Calculated properties

Q: What does DFT-PBEsol give for Al2MgSe4 in Aem2?
A: The formation enthalpy is -0.93 eV atom⁻¹.

Task: estimate the DFT (LDA) result for YbNiIn2 in Cmcm (remark: doubtful: it includes the strain energy of another functional's geometry).
Answer: formation enthalpy -0.52 eV atom⁻¹

Q: What does MACE-MPA-0 (machine-learned potential) give for OSiZr3 in Cmcm?
A: The formation enthalpy is -1.54 eV atom⁻¹.

Q: What does DFT-PBEsol give for RhV7 in I4/mmm?
A: The formation enthalpy is -0.20 eV atom⁻¹.

Q: What does LAK give for CuAu-ordered GaInSb2?
A: The formation enthalpy is -0.30 eV atom⁻¹.

Q: What does r2SCAN+D3(BJ) give for CdO8SiZn5 in Immm (remark: doubtful: it includes the strain energy of another functional's geometry)?
A: The formation enthalpy is -1.78 eV atom⁻¹.

Task: estimate the RPA@r2SCAN result for Ba2BrCl3 in P-3m1.
Answer: formation enthalpy -2.78 eV atom⁻¹

Q: What does hybrid DFT (HSE06) give for F6InTi in R-3m?
A: The formation enthalpy is -2.89 eV atom⁻¹.

Task: estimate the PET-OMat-S (machine-learned potential) result for LaFeIrSi2 in C2.
Answer: formation enthalpy -0.85 eV atom⁻¹

Task: estimate the LAK result for Au3CuS2 in I41/amd (remark: doubtful: it includes the strain energy of another functional's geometry).
Answer: formation enthalpy -0.17 eV atom⁻¹

Q: What does DFT (r2SCAN) give for Sc3Zn4 in I4/mmm?
A: The formation enthalpy is -0.24 eV atom⁻¹.

Q: What does DFT (r2SCAN) give for Nb3Cr3C2N4 in P3m1?
A: The formation enthalpy is -0.68 eV atom⁻¹.

Task: estimate the TPSS result for CdBe2HgTe4 in I-42m (remark: doubtful: it includes the strain energy of another functional's geometry).
Answer: formation enthalpy -0.26 eV atom⁻¹

Q: What does DFT-PBEsol give for gadolinium titanate in C2/m?
A: The formation enthalpy is -3.39 eV atom⁻¹.
As measured, Gd2Ti2O7 (Fd-3m) has a formation enthalpy of -3823 kJ/mol (high-temperature oxide melt solution calorimetry).

Task: estimate the DFT (r2SCAN) result for Al3As6In4Sb in R3m.
Answer: formation enthalpy -0.42 eV atom⁻¹

Task: estimate the MS-PBEl result for Au3NiPt3Sn in Amm2 (remark: doubtful: it includes the strain energy of another functional's geometry).
Answer: formation enthalpy -0.09 eV atom⁻¹